DFT results

According to r²SCAN, MnNi2Pt (I4/mmm) has a cell volume per atom of 12.6 Å³ per atom. According to r²SCAN+rVV10, Rb2ReI2Br4 (I4/m, No. 87) has a cell volume per atom of 34.5 Å³ per atom. At the r²SCAN level, KAuF4 (Pm-3m) shows a cell volume per atom of 23.4 Å³ per atom. Experiment gives KAuF4 (I4/mcm) a volume of 17.01 Å³/atom (diffraction). At the GGA-PBE level, Pb3Lu2Te2O12 (P1, No. 1) shows a cell volume per atom of 14.8 Å³ per atom. According to r²SCAN, CdGeO3 (R32, No. 155) has a cell volume per atom of 23.2 Å³ per atom. Experiment gives CdGeO3 (C2/c) a volume of 13.41 Å³/atom (diffraction). According to r²SCAN+U, ScWO4 (P21/c) has a cell volume per atom of 11.7 Å³ per atom. According to r²SCAN, B4C (Cm, No. 8) has a cell volume per atom of 7.2 Å³ per atom. According to r²SCAN, ThPd2Ga (Pnma) has a cell volume per atom of 19.5 Å³ per atom. According to r²SCAN, FeNiSi2 (P1, No. 1) has a cell volume per atom of 10.8 Å³ per atom. At the GGA-PBE level, KNpTe2 (R-3m, No. 166) shows a cell volume per atom of 37.5 Å³ per atom. At the r²SCAN+rVV10 level, Rb2KYBr6 (P21/c) shows a cell volume per atom of 36.5 Å³ per atom. According to GGA-PBE, Sc3Ni2Al3 (P-62m, No. 189) has a cell volume per atom of 17.3 Å³ per atom.